DFT results

Ge substituting for P (Ge$_{\mathrm{P}}$) in AlGa$_{3}$P$_{4}$ (P$\bar{4}$2m, tetragonal) (under +2.4% of biaxial strain in the (001) plane, 1 in 16) was studied in WC, where its calculated max. energy gap near E$_{F}$ equals 0.966 eV and its calculated energy gap between occupied and unoccupied states equals 0.000 eV.
Within r²SCAN, a neutral missing N atom (v$_{\mathrm{N}}$) (site 2 of 6) in In$_{2}$AlN$_{3}$ (P3m1, trigonal) (48-atom cell) is found to have a calculated max. energy gap near E$_{F}$ of 0.750 eV and a calculated energy gap between occupied and unoccupied states of 0.000 eV.
Sb substituting for Ge (Sb$_{\mathrm{Ge}}$) in zinc blende SiGe (1 in 16) was studied in LDA, where its calculated max. energy gap near E$_{F}$ equals 0.473 eV and its calculated energy gap between occupied and unoccupied states equals 0.000 eV. In the lab, Si0.5Ge0.5 (alloy, amorphous) shows an optical gap of 1.43 eV (film, hydrogenated a-Si,Ge:H, about 50 at.% Ge, magnetron sputtered, Tauc plot).
YScInN$_{3}$ (P3m1, trigonal) was studied in LDA, where its calculated max. energy gap near E$_{F}$ equals 1.073 eV and its calculated energy gap between occupied and unoccupied states equals 1.073 eV.
Ga$_{4}$PAs$_{2}$Sb (I$\bar{4}$, tetragonal) was studied in GGA-PBEsol, where its calculated max. energy gap near E$_{F}$ equals 0.396 eV and its calculated energy gap between occupied and unoccupied states equals 0.396 eV.
Within GGA-PBE, B substituting for Si (B$_{\mathrm{Si}}$) (4-fold site) in Ge$_{3}$Si$_{3}$N$_{8}$ (Imm2, orthorhombic) (1 in 6) is found to have a calculated max. energy gap near E$_{F}$ of 2.098 eV and a calculated energy gap between occupied and unoccupied states of 0.000 eV.
A neutral missing Ti atom (v$_{\mathrm{Ti}}$) in BaPbTi$_{2}$O$_{6}$ (Imm2, orthorhombic) (30-atom cell) was studied in HSE06, where its calculated max. energy gap near E$_{F}$ equals 1.555 eV and its calculated energy gap between occupied and unoccupied states equals 1.536 eV.
Within HSE06@PBE, MgZnO$_{2}$ (P3m1, trigonal) is found to have a calculated max. energy gap near E$_{F}$ of 3.228 eV and a calculated energy gap between occupied and unoccupied states of 3.228 eV. When Mg0.5Zn0.5O (alloy) is measured, the band gap is 4.5 eV (film, metastable solid solution).
Within GGA-PBE, Mo4Se5S3 (Cm) is found to have a calculated max. energy gap near E$_{F}$ of 0.872 eV and a calculated energy gap between occupied and unoccupied states of 0.872 eV.
Within r²SCAN, Bi substituting for Sn (Bi$_{\mathrm{Sn}}$) in Sn$_{2}$Ge$_{4}$Se$_{3}$Te$_{3}$ (Cm, monoclinic) (1 in 6) is found to have a calculated max. energy gap near E$_{F}$ of 0.375 eV and a calculated energy gap between occupied and unoccupied states of 0.000 eV.
Br substituting for S (Br$_{\mathrm{S}}$) (site 3 of 3) in In$_{2}$Ga$_{2}$S$_{3}$Se (P3m1, trigonal) (1 in 12) was studied in HSE06, where its calculated max. energy gap near E$_{F}$ equals 1.338 eV and its calculated energy gap between occupied and unoccupied states equals 0.000 eV.
In substituting for Sn (In$_{\mathrm{Sn}}$) in SnSi$_{2}$O$_{6}$ (C2, monoclinic) (1 in 4) was studied in HSE03, where its calculated max. energy gap near E$_{F}$ equals 4.437 eV, its calculated energy gap between occupied and unoccupied states equals 0.000 eV, its total spin magnetic moment of the cell equals 1 Bohr magnetons and its largest local magnetic moment (spin contribution) equals 0.141 Bohr magnetons.
Pd substituting for Rh (Pd$_{\mathrm{Rh}}$) in 3R-CuRhO$_{2}$ (14.3% Pd) was studied in r²SCAN, where its calculated max. energy gap near E$_{F}$ equals 0.231 eV and its calculated energy gap between occupied and unoccupied states equals 0.000 eV. Experimentally, CuRhO2 (R-3m) has an optical gap of 1.9 eV (roughly, at an unstated temperature, by diffuse reflectance, on a powder).
Ca substituting for Ba (Ca$_{\mathrm{Ba}}$) in cubic BaCl$_{2}$ (Fm$\bar{3}$m, cubic) (1 in 8) was studied in HSE06@PBE, where its calculated max. energy gap near E$_{F}$ equals 6.394 eV and its calculated energy gap between occupied and unoccupied states equals 6.394 eV.
Within rVV10, GeSb$_{2}$Se$_{4}$ (R3m, rhombohedral) is found to have a calculated max. energy gap near E$_{F}$ of 0.273 eV and a calculated energy gap between occupied and unoccupied states of 0.273 eV.
C substituting for N (C$_{\mathrm{N}}$) (next to 1 B) in Ca$_{3}$BN$_{3}$ (P4/mmm, tetragonal) (1 in 12) was studied in LDA, where its calculated max. energy gap near E$_{F}$ equals 1.167 eV and its calculated energy gap between occupied and unoccupied states equals 0.000 eV.